Computed values

Q: What does PET-OMat-S+D3(BJ) (machine-learned potential) give for ordered In0.25Ga0.75Se0.75S0.25 (P3m1) (+0.5% uniaxial strain parallel to [0001])?
A: The volume is 25.1 Å³/atom.

Task: estimate the GFN1-xTB (tight binding) result for ReMo3S8 (rhenium molybdenum sulfide) (P-6m2) (remark: doubtful: it relaxed to a cell whose proportions differ from the given one's by over 8%).
Answer: elastic constant C33 78.69 GPa and elastic constant C44 5.08 GPa

Q: What does SevenNet-0 (machine-learned potential) give for Al1 O4 P1 (I-4)?
A: The volume is 16.2 Å³/atom.
In the lab, Al1 O4 P1 (P3121) shows a volume of 12.89 Å³/atom (diffraction).

Task: estimate the MS2 result for C1 Hf3 N3 Ti1 (P4mm) (+1% isotropic strain within the (110) plane).
Answer: density of states within about 0.2 eV of the Fermi level 0.314 states/eV per atom

Task: estimate the PET-OMAD-S (machine-learned potential) result for K2GaBO4 (F-43m) (at 7.5 GPa).
Answer: lowest optical phonon at the zone centre (negative if imaginary) -241.5 cm⁻¹

Task: estimate the DFT (r2SCAN) result for TaNbN (tantalum niobium nitride) (P31m).
Answer: volume 13.4 Å³/atom

Task: estimate the DFT (PBEsol) result for NbOs2Al (Fm-3m).
Answer: lowest optical phonon at the zone centre (negative if imaginary) 189.9 cm⁻¹

Task: estimate the DFT (r2SCAN) result for MgCo6Ge6 (magnesium cobalt germanide) (P6/mmm).
Answer: lattice constant a 5.018 Å, lattice constant c 7.608 Å, density 8.143 g/cm³, mean distance to the nearest neighbour 2.417 Å, shortest distance from Mg to its first shell of neighbours 2.565 Å and longest distance from Mg to its first shell of neighbours 3.149 Å
In experiments on MgCo6Ge6 (P6/mmm), a = 5.071, c = 7.745 Å (diffraction).

Task: estimate the PET-OMat-S (machine-learned potential) result for intermetallic Fe6PtAu (P4/mmm).
Answer: formation energy 0.02 eV/atom

Q: What does DFT (PBEsol) give for intermetallic Ag3Cu3Sn2 (R3m) (constrained to the Ni3Cu3Sn2 lattice)?
A: The density of states within about 0.2 eV of the Fermi level is 0.197 states/eV per atom.

Task: estimate the PET-MAD-S 1.6 (machine-learned potential) result for Ba4Ti2PtO10 (barium titanium platinum oxide) (Cmce) (+1% uniaxial strain parallel to [010]).
Answer: volume 15.0 Å³/atom
As measured, unstrained Ba4Ti2PtO10 (Cmce) has a volume of 14.81 Å³/atom (diffraction).

Q: What does GLLB-SC give for Mg2Zn2SeTe3 (Pmm2) (+3.6% shear strain between [001] and [010])?
A: The theoretical smallest direct gap is 2.288 eV.

Task: estimate the HSEsol result for GeTiO4 (P312).
Answer: theoretical band gap 5.65 eV

Task: estimate the PET-OMat-S (machine-learned potential) result for C1 Cr1 N2 W2 (Amm2).
Answer: bulk modulus 320 GPa

Task: estimate the MACE-MPA-0 (machine-learned potential) result for ordered NaTa0.5Nb0.5O3 (Pm).
Answer: volume 12.9 Å³/atom

Q: What does DFT (r2SCAN) give for berthierite (FeSb2S4) (Pnma) (-2.4% isotropic strain within the (001) plane)?
A: The lattice constant a is 11.02 Å, the lattice constant b is 3.556 Å, the lattice constant c is 14.14 Å, the density is 5.123 g/cm³, the mean distance to the nearest neighbour is 2.355 Å and the shortest distance from Fe to its first shell of neighbours is 2.251 Å.
In experiments on FeSb2S4 (orthorhombic berthierite, Pnma), a = 11.385, b = 3.765, c = 14.147 Å (Pnma setting, powder XRD, on the paper's own axes). In experiments on unstrained FeSb2S4 (berthierite, Pnma), the density is 4.64 g/cm³.

Q: What does HSE06@PBE give for cubic Na3SbSe4 (I-43m)?
A: The theoretical band gap is 1.86 eV.

Task: estimate the DFT (PBEsol) result for ordered In0.75Al0.25P (P3m1).
Answer: density 4.270 g/cm³, mean distance to the nearest neighbour 2.473 Å, lattice constant a 4.074 Å, lattice constant c 13.40 Å and mean distance from the P site to its 4 nearest neighbours 2.502 Å

Q: What does PET-OMat-S+D3(BJ) (machine-learned potential) give for Bi3 In1 Se3 Te3 (R3m)?
A: The shear modulus (Hill average) is 12.31 GPa, the Young's modulus (Hill average) is 33.23 GPa, the elastic constant C11 is 64.09 GPa, the elastic constant C12 is 32.65 GPa, the elastic constant C13 is 26.19 GPa and the elastic constant C33 is 42.95 GPa.

Q: What does DFT (PBE) give for Cu3GaN (copper gallium nitride) (Pm-3m) (pressure: 5 GPa)?
A: The density of states within about 0.2 eV of the Fermi level is 0.374 states/eV per atom.

Q: What does MACE-MPA-0 (machine-learned potential) give for ScGaO3 (scandium gallium oxide) (R32)?
A: The transverse speed of sound in a polycrystal is 3.915 km/s and the elastic Debye temperature is 586.7 K.

Task: estimate the DFT (PBE) result for intermetallic Au2CuIn (Pmmm).
Answer: density of states within about 0.2 eV of the Fermi level 0.292 states/eV per atom and mean Fermi velocity 11.24 10⁵ m/s

Q: What does DFT (PBEsol) give for As2 B3 Ga1 Sb2 (P3m1) (+0.8% uniaxial strain parallel to [0001])?
A: The mean transverse strain is -0.092 %.

Q: What does PET-OMat-S (machine-learned potential) give for InAlO3 (P63/mmc) (+0.5% uniaxial strain along [0001])?
A: The lowest optical phonon at the zone centre (negative if imaginary) is 90.73 cm⁻¹.